At the PBEsol level, PbSnSe3 (P4/mbm) shows a volume of 27.6 Å^3/atom.
According to r²SCAN+SOC, orthorhombic Ni3Sb2 (Ibam, #72) (+2% biaxial strain in the (001) plane) has a density of electronic states g(E) within roughly 0.2 eV on either side of the Fermi level of 0.434 states/eV per atom.
At the HSE06 level, tetragonal Cu2CdO4 (I41/a, #88) (+3% biaxial strain in the (001) plane, other dimensions held) shows a calculated lowest direct bandgap of 1.690 eV, a strain energy E_s of 14.06 meV atom⁻¹ and a ⟨σ_∥⟩ (tension positive) of 6.917 GPa.
According to HSE06, trigonal Cd4OTe3 (P3m1, #156) has a volume of 30.4 Å^3/atom.
At the LDA level, tetragonal LaOs2In2B (P4/mmm, #123) shows a density of electronic states g(E) within roughly 0.2 eV on either side of the Fermi level of 0.354 states/eV per atom.
According to r2SCAN, cubic Na2LiFeH6 (Fm-3m, #225) has a calculated band gap of 0.00 eV.
According to r²SCAN+D3(BJ), monoclinic HfSnS3Se (Pm, #6) has a calculated band gap of 0.16 eV.
According to r²SCAN+D3(BJ), monoclinic C12H12O4 (C2/m, #12) (at 1.5 GPa) has an a-axis lattice constant of 12.10 Å, a unit cell dimension b of 5.981 Å, a c-axis lattice parameter of 6.096 Å, a calculated density of 1.658 g/cm³, a mean distance to the closest neighbouring atom of 1.148 Å and a minimum distance from H to its nearest neighbors of 1.080 Å. As measured, C12H12O4 (C2/m) has a = 13.58, b = 6.437, c = 5.895 Å (single crystal, 293 K, single-crystal X-ray diffraction, on the paper's own axes).